DFT results

formula  space group  system  functional  remark  result  experimental value
Hg3AsClI2  Pm, No. 6  -  PET-MAD-S 1.6 (machine-learned potential)  -  K_0 20 GPa  -
Sc2AuIn  P4/mmm  -  r2SCAN+SOC  -  atomic volume 20.8 Å^3/atom  -
Ti3Nb2AlRu6  C2/m  -  BLYP  -  calculated bandgap 0.00 eV  -
Nb4Ir4Ga2BiSb  I-4, No. 82  -  LDA+U  -  atomic volume 18.7 Å^3/atom  -
LiGaGeSeS3  P1, No. 1  -  GGA-PBEsol  -  frequency of the lowest Γ-point optical mode (negative values denote imaginary frequencies) 80.01 cm-1; average high-frequency dielectric constant 5.778; static refractive index n(0) averaged over directions 2.404  -
Ti5Ru  Cmmm  +2% uniaxial strain along [100]  optB86b-vdW  -  near-Fermi-level density of states (DOS, window half-width ≈ 0.2 eV) 1.289 states/eV per atom  -
ZrIrCu  Cmcm, No. 63  -  AM05  -  formation energy from the elements -0.56 eV atom⁻¹  -
CaAl3Au4  P4/mmm, No. 123  -  GGA-PBEsol  -  atomic volume 17.5 Å^3/atom  -
germanium  P43212, No. 96  under biaxial strain of -1.5% in the (001) plane  N12-SX  -  calculated minimum direct energy gap 1.072 eV  -
Si2GeS6  Fdd2, No. 43  -  r²SCAN  doubtful: two programs disagree under PBEsol  lattice parameter c 7.782 Å  -
SrCu2P4  I4/mmm, No. 139  -  r²SCAN  -  near-Fermi-level density of states (DOS, window half-width ≈ 0.2 eV) 0.291 states/eV per atom  -
Li12BiSb3  Pm-3m  -  LDA  -  formation energy from the elements -0.68 eV atom⁻¹  -
Ag3Tl2BiO6  C2/m, No. 12  +1.6% (100) biaxial strain, out-of-plane dimension fixed  mBJ  -  calculated bandgap 1.73 eV  -
CuAuSn  I4mm  -  GGA-PBEsol  doubtful: the k-mesh, or the interpolation on it, may be too coarse  near-Fermi-level density of states (DOS, window half-width ≈ 0.2 eV) 0.300 states/eV per atom; mean carrier speed at the Fermi energy 10.14 10⁵ m/s  -
MoO2I2  C2/c, No. 15  -  r²SCAN  -  calculated bandgap 0.00 eV  -
strontium hexafluoroplumbate  R-3, No. 148  -  r²SCAN  -  atomic volume 13.5 Å^3/atom  SrPbF6 (P42/mmc): volume 15.20 Å³/atom (diffraction)
InGa2Sb3  C2221  -  PET-OMat-S (machine-learned potential)  -  formation energy from the elements -0.12 eV atom⁻¹  -
SrIn2SnO6  R3, No. 146  lattice fixed to that of CaIn2SnO6  HSE  -  calculated bandgap 3.27 eV  -
PdNi2AgSn2  Cmmm, No. 65  under biaxial strain of +2.4% in the (100) plane  HSE  -  calculated bandgap 0.00 eV  -
Na2PbCdCl6  R3  +1% uniaxial strain along [1-100]  r²SCAN  -  atomic volume 26.7 Å^3/atom  -
Al2Se5  I4/m  -0.5% biaxial strain in the (001) plane  HSE  -  calculated minimum direct energy gap 2.567 eV  -
PtSi4C4Sn  P3m1, No. 156  under biaxial strain of +0.5% in the (11-20) plane  GGA-PBEsol  -  atomic volume 12.7 Å^3/atom  -
BaCu2Si  R-3m, No. 166  -  MACE-MPA-0 (machine-learned potential)  -  K_0 56 GPa  -
γ-TiAl  P4/mmm  -1% uniaxial strain along [001]  PET-MAD-S 1.6 (machine-learned potential)  -  frequency of the lowest Γ-point optical mode (negative values denote imaginary frequencies) 295.3 cm-1  -